RbAuS2 (P4/mbm) / DFT (PBEsol) / elastic modulus C33 112.1 GPa / elastic modulus C44 10.27 GPa / ν_VRH 0.285 / longitudinal acoustic velocity (polycrystalline average) 2.825 km s⁻¹ / polycrystalline transverse sound velocity 1.550 km s⁻¹ / elastic-constant Debye temperature T_D 173.6 K
In3Ga2AlAs6 (Pmm2) / B3PW91 / calculated lowest direct bandgap 1.250 eV
BaAgSb (I41md) / DFT (PBEsol) / cell volume per atom 31 Å^3/atom [experimental value: BaAgSb (P63/mmc): volume = 30.99 Å³/atom (diffraction)]
TaNbWSi6 (P2) / r2SCAN meta-GGA / intrinsic resistivity at 300 K 44 μΩ-cm
Mg4Cd2Te3S3 (P1) / PET-OMAD-S+D3(BJ) (machine-learned potential) / VRH shear modulus G 13.49 GPa / aggregate Young's modulus Y (VRH) 37.08 GPa / ν_VRH 0.374 / longitudinal acoustic velocity (polycrystalline average) 4.040 km s⁻¹ / polycrystalline transverse sound velocity 1.814 km s⁻¹ / elastic-constant Debye temperature T_D 203.0 K
Ti5Pd (P4/mmm) / HSE06 hybrid DFT (remark: without LO-TO splitting) / highest optical phonon frequency at Γ 282 cm-1
Y2Sc2Si2N (I4/mmm) / DFT (PBEsol) / cell volume per atom 19 Å^3/atom
La2OCl (R-3m) / BEEF-vdW / (ρλ)_ab 12.35 10⁻¹⁶ Ω m² / ρλ along the c-axis 13.33 10⁻¹⁶ Ω m²
InGa3N3As (P3m1) / DFT (PBEsol) / frequency of the lowest Γ-point optical mode (negative values denote imaginary frequencies) 54.13 cm-1
Lu4Te5S (Pm) / PET-MAD-S 1.6 (machine-learned potential) / cell volume per atom 32 Å^3/atom
Ni2Co3 (R-3m) / MACE-MPA-0 (machine-learned potential) / elastic modulus C44 94.80 GPa / ν_VRH 0.281 / longitudinal acoustic velocity (polycrystalline average) 6.282 km s⁻¹ / polycrystalline transverse sound velocity 3.465 km s⁻¹ / elastic-constant Debye temperature T_D 517.7 K
ZrAuZn (Amm2) / DFT (PBEsol) / D(E) averaged from about 0.4 eV below to about 0.4 eV above E_F 0.559 states/eV per atom / highest zone-center phonon frequency of the computed cell 229.7 cm-1